Formula & Space group & Method & Cell volume per atom [Å^3/atom] & measured \\
\hline
AlBaCu & Pnma & DFT-r2SCAN & 24.3 & - \\
CoFeHf & Imma & DFT-r2SCAN & 14.1 & - \\
RbCuScSe3 & Cmcm & r2SCAN+rVV10 & 24.9 & - \\
HfSc₅ & Amm2 & DFT-r2SCAN & 24.3 & - \\
Bi₃Pt₂Sn & Pm & r2SCAN+rVV10 & 25.5 & - \\
Al₄CoFe₂ & I4/mmm & DFT-r2SCAN & 13.5 & - \\
BiSbO4 & Cmcm & DFT-r2SCAN & 13.7 & BiSbO4 (C2/c): volume 12.86 Å³/atom (293 K, diffraction) \\
CrLiRb₂S₄ & Fddd & r2SCAN+rVV10 & 26.3 & - \\
MoCrNiRh & Pmmm & DFT-r2SCAN & 13.1 & - \\
Cl₆In₂SnZn & P1 & r2SCAN+rVV10 & 28.3 & - \\
LaPRu₂ & Cmcm & DFT-r2SCAN & 18.2 & - \\
antiperovskite NSbSr₃ & Pm3̄m & r2SCAN+rVV10 & 27.5 & - \\
Co₃Ir₂Pt₂ & C2/m & DFT-r2SCAN & 13.3 & - \\
CaCo₂La & Amm2 & DFT-r2SCAN & 23.5 & - \\
BaMgZn2F8 & P-1 & DFT-r2SCAN & 14.1 & - \\
Pd2PtCu4 & Immm & DFT-r2SCAN & 13.5 & - \\
AlCu₅Ge & P4/mmm & DFT-r2SCAN & 13.2 & - \\
Na₂O₆PuY & R3 & r2SCAN+U & 13.8 & - \\
F₆PdTc & R3̄ & DFT-r2SCAN & 13.4 & - \\
epsilon-triiron carbide & - & DFT-r2SCAN & 10.2 & Fe3C (Pnma): volume 9.70 Å³/atom (320 K, diffraction) \\
AgCs₄CuP₂ & C2/m & r2SCAN+rVV10 & 32.8 & - \\
Au₃Ca₂Ga₄Rh & P4̄m2 & DFT-r2SCAN & 19.4 & - \\
InBi & F-43m & r2SCAN+rVV10 & 37.8 & InBi (P4/nmm): volume 29.88 Å³/atom (diffraction) \\
Bi₂In₃Sr & C2/m & r2SCAN+rVV10 & 31.6 & - \\